Computed values

Compound, Space group, Case, measured, Method, Remark, Result
CsK2Au3Br6, C2/m, -, -, DFT-PBEsol, doubtful, lattice constant c 7.966 Å
chalcopyrite magnesium germanium diphosphide, -, -2% biaxial strain in the (100) plane, "unstrained MgGeP2 (sphalerite, F-43m): density 2.92 g/cm³ (298 K, X-ray)", DFT-HSE06, -, lattice constant c 10.40 Å; calculated density 3.059 g/cc; mean distance to the closest neighbouring atom 2.367 Å; smallest first-neighbour distance of phosphorus 2.311 Å; maximum distance from P to its first-shell neighbors 2.528 Å; strain component in the direction normal to (100) 1.918 %
AgTi₂, No. 139, -1% uniaxial strain along [100], "unstrained AgTi2 (MoSi2 type (C11b), I4/mmm): c = 11.82 Å", DFT-r2SCAN, -, lattice constant c 11.96 Å; calculated density 6.618 g/cc; mean distance to the closest neighbouring atom 2.831 Å; smallest first-neighbour distance of titanium 2.790 Å; maximum distance from Ti to its first-shell neighbors 2.933 Å; average transverse strain 0.349 %
NiAuSn, I4/mmm, -0.75% uniaxial strain along [100], -, DFT-r2SCAN, -, lattice constant c 12.58 Å; calculated density 12.03 g/cc; mean distance to the closest neighbouring atom 2.673 Å; smallest first-neighbour distance of nickel 2.653 Å; maximum distance from Ni to its first-shell neighbors 2.866 Å; average transverse strain 0.258 %
NbFr₂OF₅, No. 107, -3% uniaxial strain along [100], -, DFT-r2SCAN, -, lattice constant c 10.02 Å; calculated density 5.250 g/cc; mean distance to the closest neighbouring atom 2.203 Å; smallest first-neighbour distance of fluorine 1.954 Å; maximum distance from F to its first-shell neighbors 2.090 Å; average transverse strain 1.194 %
L10 PtV, -, +4.5% biaxial strain in the (100) plane, "unstrained PtV (P4/mmm): a = 2.694, c = 3.88 Å (diffraction)", DFT-r2SCAN, -, lattice constant c 4.061 Å; calculated density 13.56 g/cc; mean distance to the closest neighbouring atom 2.645 Å; smallest first-neighbour distance of platinum 2.645 Å; maximum distance from Pt to its first-shell neighbors 2.805 Å; strain component in the direction normal to (100) -1.470 %
Cu₂PdFe, No. 99, -2% uniaxial strain along [100], -, DFT-r2SCAN, -, lattice constant c 7.159 Å; calculated density 9.570 g/cc; mean distance to the closest neighbouring atom 2.547 Å; smallest first-neighbour distance of iron 2.564 Å; maximum distance from Fe to its first-shell neighbors 2.674 Å; average transverse strain 0.745 %
ZrO₂ (zirconium(IV) oxide), No. 137, +3% uniaxial strain along [100], "unstrained ZrO2 (tetragonal, P42/nmc): a = 3.596, c = 5.189 Å, density 6.1 g/cm³ (high-temperature form)", DFT-r2SCAN, -, lattice constant c 5.216 Å; calculated density 5.967 g/cc; mean distance to the closest neighbouring atom 2.076 Å; smallest first-neighbour distance of zirconium 2.061 Å; maximum distance from Zr to its first-shell neighbors 2.107 Å; average transverse strain -0.930 %
ordered CdSe₀.₂Te₀.₈, No. 160, -, -, DFT-r2SCAN, doubtful: two programs disagree under PBEsol, lattice constant c 56.03 Å
Cd₂Ir₃Zr₂, No. 166, -, -, DFT-r2SCAN, doubtful: two programs disagree under PBEsol, lattice constant c 21.74 Å
AuAs, Imma, -, -, DFT-PBEsol, doubtful, lattice constant c 4.220 Å
ZnPb₄S₃Se₂, No. 107, -, -, DFT-r2SCAN, doubtful, lattice constant c 29.57 Å
PdTiGe, No. 189, -1% uniaxial strain along [11-20], "unstrained PdTiGe (P-62m): a = 6.603, c = 3.7 Å (293 K, diffraction)", DFT-r2SCAN, -, lattice constant c 3.738 Å; calculated density 8.103 g/cc; mean distance to the closest neighbouring atom 2.553 Å; smallest first-neighbour distance of germanium 2.465 Å; maximum distance from Ge to its first-shell neighbors 2.727 Å; average transverse strain 0.364 %
TlO3Cl, R3m, -, "a = 6.092, c = 8.098 Å (298 K, X-ray powder diffraction)", DFT-r2SCAN, doubtful, lattice constant c 8.029 Å
reidite-type hafnium(IV) silicate, -, -, "a = 4.719, c = 10.433 Å (scheelite type)", DFT-r2SCAN, doubtful: two programs disagree under PBEsol, lattice constant c 10.46 Å
AuFeF₆, No. 148, +1.6% biaxial strain in the (10-10) plane, -, DFT-HSE06, -, lattice constant c 14.13 Å; calculated density 5.088 g/cc; mean distance to the closest neighbouring atom 1.946 Å; smallest first-neighbour distance of iron 1.923 Å; maximum distance from Fe to its first-shell neighbors 1.927 Å; strain component in the direction normal to (101̄0) -0.593 %
CdSe (cadmium(II) selenide), No. 152, -, -, DFT-PBEsol, -, lattice constant c 9.767 Å; mean Se-site bond distance (CN = 4) 2.662 Å
MoMgN₂, No. 194, +1.5% biaxial strain in the (10-10) plane, unstrained MoMgN2 (P63/mmc): c = 10.472 Å (powder XRD), DFT-r2SCAN, -, lattice constant c 10.68 Å; calculated density 6.234 g/cc; mean distance to the closest neighbouring atom 2.126 Å; smallest first-neighbour distance of magnesium 2.161 Å; maximum distance from Mg to its first-shell neighbors 2.182 Å; strain component in the direction normal to (101̄0) -0.638 %
Ga₂Te₅ (digallium pentatelluride), No. 87, +1.5% uniaxial strain along [100], "unstrained Ga2Te5 (tetragonal, I4/m): a = 7.913, c = 6.848 Å, density 5.85 g/cm³", DFT-HSE06, -, lattice constant c 6.908 Å; calculated density 5.563 g/cc; mean distance to the closest neighbouring atom 2.700 Å; smallest first-neighbour distance of gallium 2.647 Å; maximum distance from Ga to its first-shell neighbors 2.650 Å; average transverse strain 0.070 %
OsFrF₆, No. 166, -1% biaxial strain in the (10-10) plane, -, DFT-HSE06, -, lattice constant c 8.349 Å; calculated density 5.336 g/cc; mean distance to the closest neighbouring atom 2.050 Å; smallest first-neighbour distance of fluorine 1.879 Å; maximum distance from F to its first-shell neighbors 1.880 Å; strain component in the direction normal to (101̄0) 0.521 %
β-GaSe, P63/mmc, -1% biaxial strain in the (10-10) plane, "unstrained GaSe (hexagonal layer structure, P63/mmc): c = 15.95 Å; unstrained GaSe (hexagonal, P63/mmc): density 5.03 g/cm³", HSE06+D3, -, lattice constant c 16.24 Å; calculated density 4.999 g/cc; mean distance to the closest neighbouring atom 2.448 Å; smallest first-neighbour distance of gallium 2.445 Å; maximum distance from Ga to its first-shell neighbors 2.459 Å
MnCoZn4, P4/mmm, -1% uniaxial strain along [100], -, DFT-PBEsol, -, lattice constant c 10.06 Å; calculated density 8.283 g/cc; mean distance to the closest neighbouring atom 2.509 Å; smallest first-neighbour distance of manganese 2.572 Å; maximum distance from Mn to its first-shell neighbors 2.744 Å; average transverse strain 0.449 %
stannite Cu2ZnSiTe4, I-42m, -2.4% biaxial strain in the (100) plane, "unstrained Cu2ZnSiTe4 (stannite, I-42m): density 5.77 g/cm³ (300 K, X-ray); unstrained Cu2ZnSiTe4 (tetragonal, I-42m): a = 5.98, c = 11.78 Å", DFT-r2SCAN, -, lattice constant c 11.62 Å; calculated density 5.838 g/cc; mean distance to the closest neighbouring atom 2.551 Å; smallest first-neighbour distance of tellurium 2.534 Å; maximum distance from Te to its first-shell neighbors 2.657 Å; strain component in the direction normal to (100) 2.643 %
In₄GeS₃, No. 139, +2% uniaxial strain along [100], -, DFT-r2SCAN, -, lattice constant c 11.16 Å; calculated density 5.838 g/cc; mean distance to the closest neighbouring atom 2.780 Å; smallest first-neighbour distance of germanium 2.770 Å; maximum distance from Ge to its first-shell neighbors 2.866 Å; average transverse strain -0.528 %